Simulation summary

Cu2NiZr2F14 [C2/m]
functional: r²SCAN
magnetization M: 0.10 μB/atom

GeSiS4 [I-4], -1% biaxial strain in the (001) plane
functional: PBEsol
length of lattice vector a: 5.488 Å
lattice constant c: 8.893 Å
crystallographic density D$_{x}$: 2.839 g/cm³
mean nearest-neighbour (NN) spacing: 2.151 Å
minimum first-shell distance around Si: 2.134 Å
maximum first-shell Si–neighbour separation r$_{max}$: 2.134 Å

CuPt-type In$_{0.5}$Al$_{0.5}$P, (0001) biaxial strain, ε = -3.6%
functional: GLLB-SC
calculated E$_{g}$ (direct): 2.425 eV
observed: In0.5Al0.5P (zincblende random alloy, F-43m): smallest direct gap 2.6 eV (film, low-temperature optical absorption)

Pb$_{2}$TiSnO$_{6}$ [P4/mmm]
functional: rSCAN
remark: doubtful
m$_{e}$*: 0.77 m0

BaPbSn2O6 [P4/nbm]
functional: SevenNet-0 (machine-learned potential)
E$_{f}$: -1.82 eV atom⁻¹

SnC7 [P-43m], on the lattice of GeC7
functional: LAK
orientationally averaged effective hole mass (harmonic average): 0.351 m0

MgCdZn$_{2}$Te$_{4}$ [Cm]
functional: PBE
orientationally averaged effective hole mass (harmonic average): 0.214 m0

Cd$_{2}$ZnSeTe$_{2}$ [P3m1]
functional: PBEsol
lowest optical phonon frequency at Γ (imaginary shown as negative): 19.63 cm⁻¹

TaTiSi2 [Pmmm]
functional: PET-OMat-S (machine-learned potential)
atomic volume: 15.3 Å³/atom

ordered LiCl$_{0.75}$Br$_{0.25}$ [C2/m]
functional: PBE0@PBE
calculated E$_{g}$ (direct): 7.648 eV

ordered Cd$_{0.5}$Hg$_{0.5}$S [Cm], uniaxial strain ε = +0.5% along [100]
functional: AM05
m$_{e}$*: 0.06 m0

Na$_{5}$CoSO$_{2}$ [P4/mmm], (001) biaxial strain, ε = -1%
functional: PBE0
magnetization M: 0.22 μB/atom

TlGaSe$_{2}$, nanosheet
functional: PET-OMAD-S (machine-learned potential)
lowest optical phonon frequency at Γ (imaginary shown as negative): 36.92 cm⁻¹

Au2ClI [R-3m]
functional: RPBE
atomic volume: 26.4 Å³/atom

B2 AlCo [Pm$\bar{3}$m]
functional: PBEsol
remark: doubtful
average electron speed at the Fermi level: 2.957 10⁵ m/s
C$_{11}$: 303.9 GPa

Na$_{2}$TiWO$_{6}$ [P4/mmm]
functional: PET-MAD-S 1.6 (machine-learned potential)
atomic volume: 11.5 Å³/atom